DFT results

* matlockite-type BaFBr: PET-OMAD-S (machine-learned potential) compression modulus 40 GPa [experimental value: bulk modulus = 38 GPa]
* TaWMoAl [F-43m]: EAM (force field) compression modulus 206 GPa
* Ru5Pt [R32]: SevenNet-l3i5 (machine-learned potential) compression modulus 287 GPa
* AlBAs2 [P3m1]: PBEsol compression modulus 91 GPa
* Sc2PC2 [I4/mmm, #139]: PBEsol compression modulus 154 GPa
* Ti3Mo3Al2 [R32]: PBEsol compression modulus 171 GPa
* rutile-type SiO2: PBEsol compression modulus 295 GPa [experimental value: bulk modulus = 316 GPa (stishovite)]
* InScN2 [P-4m2, #115]: PBEsol compression modulus 141 GPa
* RhIrAl2 [P4/mmm]: PBEsol compression modulus 230 GPa
* HfWN [P3m1]: SevenNet-0 (machine-learned potential) compression modulus 253 GPa
* HgZnS2 [P-4m2, #115]: PET-OMAD-S (machine-learned potential) compression modulus 67 GPa
* Ag2YB2C [I4/mmm, #139]: PBEsol compression modulus 149 GPa
* HgMg3Se4 [P-43m, #215]: PET-OMat-S+D3(BJ) (machine-learned potential) compression modulus 50 GPa
* Li8SeO3 [Pm-3m]: PBE compression modulus 58 GPa
* ZrNbN2 [P4/nmm, #129]: PBEsol compression modulus 293 GPa
* AgAl [P4/mmm, #123]: PET-OMAD-S (machine-learned potential) compression modulus 99 GPa
* perovskite ZnKF3, at 6 GPa: PBEsol compression modulus 108 GPa [experimental value: ZnKF3 (perovskite, Pm-3m) at ambient pressure: bulk modulus = 79.97 GPa (295 K, adiabatic, ultrasonic pulse)]
* Pd2CaAs2 [I4/mmm, #139]: PBEsol compression modulus 101 GPa
* layered LiRhO2 [R-3m], +0.8% uniaxial strain along [11-20]: PBEsol compression modulus 129 GPa
* RbCs3Br4 [Pm-3m, #221]: PET-OMAD-S (machine-learned potential) compression modulus 12 GPa
* cubic SnMg2, at 1.5 GPa: PET-OMAD-S (machine-learned potential) compression modulus 46 GPa [experimental value: SnMg2 (Fm-3m) at ambient pressure: bulk modulus = 41.3 GPa (single crystal, from measured single-crystal elastic constants)]
* ZrRuSb [F-43m]: PET-OMAD-S (machine-learned potential) compression modulus 131 GPa
* TiN [Fm-3m], on the lattice of TiC: LDA compression modulus 244 GPa [experimental value: unstrained TiN (Fm-3m): bulk modulus = 292 GPa]
* NbHf3C4 [Pm-3m, #221]: PBEsol compression modulus 272 GPa